Computed values

Formula, Space group, System, Functional, Remark, Result, experimental value
AlAuIrZr, F-43m, -, HSE, -, average volume per atom 17 A^3/atom, -
magnesium orthogermanate, Imma, -1% uniaxial deformation along [001], r²SCAN, -, average volume per atom 10 A^3/atom, unstrained Mg2GeO4 (Fd-3m): volume 10.01 Å³/atom (diffraction)
MgLaRhSi2, I-4m2, -, GGA-PBEsol, -, wavenumber of the lowest-lying optical phonon at the Brillouin zone centre (negative if imaginary) 126.5 cm-1; phonon resistivity ρ_ph perpendicular to c at room temperature 24.90 μΩ·cm; c-axis electron-phonon resistivity at room temperature 24.02 μΩ·cm; EPC constant λ 0.235; electron mean free path at room temperature 9.225 nm, -
AuCa2Sb, Fm-3m, -, GGA-PBEsol, -, average volume per atom 25 A^3/atom, -
Ag2Sb, C2/c, -, GGA-PBEsol, -, average of the 12 shortest interatomic distances from the Sb site 3.082 Å, -
RhYC2, Amm2, -1% uniaxial deformation along [010], r²SCAN, doubtful, average Fermi velocity 3.669 10⁵ m/s, -
PdNi3Si4, Amm2, +2% biaxial strain in the (100) plane, SevenNet-0 (machine-learned potential), -, average volume per atom 12 A^3/atom, -
gallium(II) sulfide, R3m, -, DD-PBE0, -, calculated bandgap 2.5 eV, "GaS (3-layer polytype, R3m): band gap 2.53 eV (nanostructure, optical)"
Mn3Ge, I4/mmm, -0.5% biaxial strain in the (100) plane, DFT-LDA, not the ground state, calculated bandgap 0.0 eV, "unstrained Mn3Ge (phase not stated): band gap 0 eV (a metal, no gap)"
MoSr2H2, Fmmm, -, HISS, doubtful, Γ-point frequency of the computational cell's topmost phonon branch 950.3 cm-1, -
IrB3, P-6m2, -, r2SCAN+SOC, -, average volume per atom 9 A^3/atom, -
Cu2ZrCl6, R-3, -, DFT-LDA, doubtful, m_e* 1.65 mₑ, -